First-principles data

* cubic strontium titanate: PBEsol (remark: doubtful) lowest optical phonon at the zone centre (negative if imaginary) -69.76 cm⁻¹
* rhombohedral antimony in R3̄m, #166: PBE highest zone-centre vibration of the computed cell 146.5 cm⁻¹
* molybdenum phosphide (MoP) in P6̄m2, #187: PBE lattice constant a 3.243 Å, lattice constant c 3.194 Å, density 7.244 g/cm³, mean distance to the nearest neighbour 2.461 Å; vs lab value: a = 3.23, c = 3.2 Å (WC type), density 7.2 g/cm³ (X-ray)
* Sr₂ZrTiO₆ in Amm2, #38, input structure: Amm2 (No. 38): r2SCAN shear modulus (Hill average) 71.97 GPa, Young's modulus (Hill average) 184.9 GPa, Poisson's ratio (Hill average) 0.284, longitudinal speed of sound in a polycrystal 6.832 km/s, transverse speed of sound in a polycrystal 3.750 km/s
* PbGeSSe in Pmm2, #25, lattice parameters set to PbSnSSe values: PBE mean distance to the nearest neighbour 2.808 Å, mean distance from the Ge site to its 6 nearest neighbours 3.081 Å
* InAlO₃ in Cm, #8: PBE lattice constant a 12.30 Å, lattice constant b 3.179 Å, lattice constant c 5.968 Å, density 5.439 g/cm³, mean distance to the nearest neighbour 1.912 Å, β of the conventional cell 96.87 °
* CdO in Fm-3m: r2SCAN volume 13.0 Å³/atom; vs lab value: volume 12.94 Å³/atom (diffraction)
* KBaTiBiO₆ in F4̄3m, #216, at 12 GPa: GLLB-SC mean electron mass 0.41 m_e
* BaCaHf₂O₆ in P4/mmm, #123: PBEsol lowest optical phonon at the zone centre (negative if imaginary) -131.3 cm⁻¹, mean electronic relative permittivity 4.609, long-wavelength refractive index (mean over directions) 2.147, birefringence (extraordinary less ordinary index) 0.000
* Th₃Tl₅ in Cmcm, #63, (001)-plane biaxial strain: +1%: PBEsol volume 27.8 Å³/atom
* antifluorite magnesium stannide: PBEsol density 3.636 g/cm³, mean distance to the nearest neighbour 2.917 Å, lattice constant a 6.736 Å, mean distance from the Sn site to its 8 nearest neighbours 2.917 Å; vs lab value: density 3.6 g/cm³ (antifluorite), a = 6.777 Å (fluorite type (C1))
* PbZrO₂Se in P4/mmm, #123, at 10 GPa: PBE lowest optical phonon at the zone centre (negative if imaginary) -174.7 cm⁻¹